GGA-PBE gives the (010) iron diantimonide surface [Pnnm] (13.0 Å film) a magnetic moment per atom of 0.43 μB/atom.
GGA-PBEsol predicts that Fe3Ni2 [C2/m] has a magnetic moment per atom of 1.83 μB/atom. Experiment gives Fe0.6Ni0.4 (alloy, Fm-3m) a saturation moment per atom of 1.8 μB (experimental value quoted from Swartzendruber et al.).
r²SCAN predicts that FeCoNi2 [Pmmm] has a magnetic moment per atom of 1.52 μB/atom.
WC gives MgMnS2 [Cm] (remark: not the ground state) a magnetic moment per atom of 1.25 μB/atom.
GGA-PBEsol predicts that cobalt [Fm-3m] has a magnetic moment per atom of 1.68 μB/atom. Measurements on it find a saturation moment per atom of 1.7 μB (fcc, bulk phase value).
DFT-LDA predicts that the (100) surface of RhCo [Pmmn] (5.2 Å film) has a magnetic moment per atom of 1.10 μB/atom.
revPBE gives a slab model of the (111) surface of AlCu3 (about 8 Å thick, with Fe for the outermost Al) a magnetic moment per atom of 0.39 μB/atom.
RPBE gives the (110) L21 VCo2Sn surface (4.3 Å film) (remark: doubtful) a magnetic moment per atom of 0.09 μB/atom.
DFT-LDA gives the (100) PtCoAl surface [I4mm] (6.9 Å film) a magnetic moment per atom of 0.39 μB/atom.
GGA-PBE gives the (100) lithium iron arsenide surface [P4/nmm] (5.7 Å film) a magnetic moment per atom of 0.54 μB/atom.
DFT-LDA gives the (111) VAg3 surface [Pm-3m] (7.2 Å film) a magnetic moment per atom of 0.86 μB/atom.
GGA-PBE predicts that Fe2CoPd [P4/mmm] has a magnetic moment per atom of 1.92 μB/atom.
PBE+D3(BJ) predicts that a nanosheet of Fe2SeTe [P4/nmm] (1 layer) has a magnetic moment per atom of 0.93 μB/atom.
PBE+D3(BJ) predicts that a nanosheet of V2PAsS6 [Cm] (2 layers) has a magnetic moment per atom of 0.40 μB/atom.
GGA-PBEsol predicts that the (110) surface of Fe2CoNi [Pmmm] (8.1 Å film) has a magnetic moment per atom of 1.87 μB/atom.
DFT-LDA gives MnCoP [P-62m] a magnetic moment per atom of 0.93 μB/atom. In the lab, MnCoP (Pnma) shows a net moment of 1.01 μB/atom (from the magnetisation).
GGA-PBE gives the (001) K2NiF4-type Sr2CrO4 surface (18.8 Å film) a magnetic moment per atom of 0.28 μB/atom.
r²SCAN gives the (101) CaCo2As2 surface [I4/mmm] (3.7 Å film) a magnetic moment per atom of 0.44 μB/atom.
WC predicts that Rh2Co2NiPtAl6 [Imm2] has a magnetic moment per atom of 0.12 μB/atom.
GGA-PBEsol predicts that the (001) manganese monogermanide surface [P213] (4.7 Å film) has a magnetic moment per atom of 1.22 μB/atom.
GGA-PBE gives VCrTe3 [R-3] a magnetic moment per atom of 1.01 μB/atom.
r²SCAN predicts that a slab model of the (100) surface of vanadium dioxide (about 11 Å thick, with Se for the outermost O) has a magnetic moment per atom of 0.38 μB/atom.
rev-vdW-DF2 predicts that a nanosheet of Cr2Cl3Br3 [R3] (2 layers) has a magnetic moment per atom of 0.75 μB/atom.
GGA-PBEsol gives the (110) LiVF4 surface [I41/a] (5.1 Å film) a magnetic moment per atom of 0.33 μB/atom.